Computed values

1. Mo<sub>2</sub>GaNaO<sub>8</sub> (C2/c): r²SCAN shifted to the HSE06 gap refractive index at long wavelengths 1.92, electronic permittivity 3.68, refractive index at 589 nm 1.96, birefringence at long wavelengths 0.034, birefringence at 589 nm 0.036, Abbe number 30
2. Nb2V2CoNi (Amm2): r2SCAN mean Bader basin volume (Nb) 15.6 Å³, mean Bader basin volume (V) 11.8 Å³, mean Bader basin volume (Co) 14.7 Å³, mean Bader basin volume (Ni) 13.7 Å³
3. CrLa<sub>2</sub>SbO<sub>7</sub> (Imma): r²SCAN+U gap slope with pressure 17.0 meV/GPa, calculated gap slope with log volume -2.99 eV, calculated least direct gap slope with log volume -3.14 eV, log moment slope with log volume 0.20, hydrostatic bulk modulus 175 GPa
4. Au<sub>2</sub>Pd<sub>9</sub>Zr (P4/mmm): r2SCAN reflectance (450 nm) 56 %, reflectance (550 nm) 57 %, reflectance (633 nm) 59 %, reflectance (650 nm) 60 %
5. IrLa<sub>3</sub>As (Cmcm): r²SCAN+rVV10 resistivity times mean free path along worst axis 37.7 ×10⁻¹⁶ Ω m², spin polarisation of current -10 %
6. NH<sub>5</sub>GaBP<sub>2</sub>O<sub>9</sub> (P2<sub>1</sub>/c): r2SCAN electron mass (at 6° from the normal to the ab plane) 0.48 m_e, electron mass (at 6° from a) 0.53 m_e, electron mass (along b) 0.60 m_e
7. RbInAl2Cl8 (R-3, No. 148): r²SCAN+rVV10 distance to the next valence band 1.00 eV
8. MnBe<sub>2</sub>Br<sub>6</sub> (Ibam): HSE06 calculated least direct gap 5.24 eV
9. C<sub>32</sub>H<sub>28</sub>N<sub>2</sub>S<sub>4</sub> (P-1): r²SCAN+rVV10 electrons per atom (filled shells, C 2p) 2.8, band centre from the valence band top (filled shells, C 2p) -5.11 eV, electrons per atom (filled shells, H 1s) 0.7, band centre from the valence band top (filled shells, H 1s) -6.06 eV, electrons per atom (filled shells, N 2p) 3.5, band centre from the valence band top (filled shells, N 2p) -4.09 eV
10. strontianite (SrCO<sub>3</sub>): r2SCAN bulk over shear modulus 1.97, longitudinal sound speed 5.37 km/s, transverse sound speed 2.95 km/s, mean sound speed 3.29 km/s, Debye temperature 418 K, minimum lattice thermal conductivity 1.1 W/(m K); vs experiment: longitudinal speed of sound = 5.3 km/s (isotropic average from Brillouin elastic constants), transverse speed of sound = 2.8 km/s (isotropic average from Brillouin elastic constants)
11. Au<sub>3</sub>Cs<sub>8</sub>Cl<sub>4</sub>F (R-3m): r²SCAN+rVV10 mean Bader basin volume (Cs) 39.5 Å³, mean Bader basin volume (Au) 47.8 Å³, mean Bader basin volume (Cl) 39.8 Å³, mean Bader basin volume (F) 23.3 Å³
12. Tl2ThBr6 (P21/c): r²SCAN+rVV10 electron density of states mass 11 m_e, effective density of conduction states at 300 K 8.7e+20 per cm³, distance to the next conduction band 0.00 eV, hole mass 1.9 m_e, hole density of states mass 2.9 m_e, effective density of valence states at 300 K 1.3e+20 per cm³
13. Pd<sub>4</sub>VTi (Pmmm): r2SCAN mean Bader charge (Ti) 1.46 e, mean Bader charge (V) 1.16 e, mean Bader charge (Pd) -0.66 e
14. Mn2WO5 (C2/c): r²SCAN+U electrons per atom (filled shells, Mn 3d) 5.2, band centre from the valence band top (filled shells, Mn 3d) -2.42 eV, electrons per atom (filled shells, W 5d) 3.0, band centre from the valence band top (filled shells, W 5d) -5.56 eV, electrons per atom (filled shells, O 2p) 5.0, band centre from the valence band top (filled shells, O 2p) -3.89 eV
15. CoSmB<sub>5</sub>O<sub>10</sub> (P2<sub>1</sub>/c): HSE06 (remark: 4f levels left out) calculated least direct gap 5.02 eV
16. Sn<sub>2</sub>Pd<sub>3</sub>Sr (P6/mmm): r2SCAN states at Fermi level with spin-orbit coupling 0.49 per eV per atom
17. VP<sub>2</sub>O<sub>7</sub> (P2<sub>1</sub>): HSE06 calculated band gap 2.79 eV
18. Mn<sub>2</sub>NiS<sub>4</sub> (C2/m): r2SCAN volume 16.3 Å³ per atom
19. ZnCaAsI (R-3m): r²SCAN+rVV10 calculated least direct gap 1.05 eV, calculated band gap with spin-orbit coupling 0.93 eV
20. IrCo<sub>2</sub>Fe (P4/mmm): r2SCAN states at Fermi level with spin-orbit coupling 0.66 per eV per atom, cohesive energy with spin-orbit coupling 5.14 eV/atom
21. IrNiB (Fdd2): r2SCAN formation energy -0.22 eV per atom
22. Zn<sub>2</sub>AuMgBa (Imm2): r2SCAN electrons per atom (filled shells, Ba 5p) 6.0, band centre from the Fermi level (filled shells, Ba 5p) -13.76 eV, electrons per atom (filled shells, Au 5d) 9.8, band centre from the Fermi level (filled shells, Au 5d) -4.86 eV, electrons per atom (filled shells, Zn 3d) 10, band centre from the Fermi level (filled shells, Zn 3d) -7.39 eV
23. In<sub>3</sub>AuPd<sub>2</sub>Y<sub>3</sub> (P-62m): r2SCAN mean Bader basin volume (Y) 16.0 Å³, mean Bader basin volume (Pd) 26.8 Å³, mean Bader basin volume (Au) 25.9 Å³, mean Bader basin volume (In) 23.8 Å³
24. Ga<sub>5</sub>Mg<sub>4</sub>Sc (P4/mmm): r2SCAN colour CIELAB (L*) 88, colour CIELAB (a*) 2, colour CIELAB (b*) 6, colour CIELAB (C*) 6
25. Cs<sub>3</sub>TlSe<sub>2</sub>O<sub>8</sub> (P-3m1): r2SCAN electrons per atom (filled shells, Se 4p) 1.4, band centre from the valence band top (filled shells, Se 4p) -4.94 eV, electrons per atom (filled shells, O 2p) 4.9, band centre from the valence band top (filled shells, O 2p) -1.84 eV
26. Ta<sub>2</sub>BaO<sub>6</sub> (Pbam): r2SCAN electron mass (along c) 0.90 m_e, electron mass (along b) 2.6 m_e, electron mass (along a) 3.9 m_e
27. C<sub>4</sub>H<sub>12</sub>AlF<sub>5</sub>N<sub>10</sub> (Fdd2): r²SCAN+rVV10 volume 8.6 Å³ per atom; vs experiment: volume = 8.75 Å³/atom (293 K, diffraction)
28. Pd4SnB (Cmc21): r2SCAN resistivity times mean free path along worst axis 20.2 ×10⁻¹⁶ Ω m²
29. AlZn<sub>2</sub>Ni<sub>9</sub> (P4/mmm): r2SCAN absorption of a small sphere in water (400 to 700 nm) 18 μm²/μm³, absorption of a small sphere in water (700 to 1350 nm) 3.5 μm²/μm³
30. CuNiZr<sub>4</sub> (I422): r2SCAN absorption of a small sphere in water (400 to 700 nm) 16 μm²/μm³, absorption of a small sphere in water (700 to 1350 nm) 3.6 μm²/μm³
31. MgCoAl4 (Pmma): r2SCAN field gradient Vzz (Mg) -1.53 ×10²¹ V/m², field gradient's asymmetry (Mg) 0.61, quadrupole coupling size (Mg) 7.34 MHz, highest NQR line (Mg) 2.07 MHz, field gradient Vzz (Co) 1.95 ×10²¹ V/m², field gradient's asymmetry (Co) 0.93
32. Zn<sub>2</sub>CuMg<sub>4</sub> (R-3m): r2SCAN states at the Fermi level per eV per atom of its element (Cu 3d) 0.069, states at the Fermi level per eV per atom of its element (Zn 3d) 0.003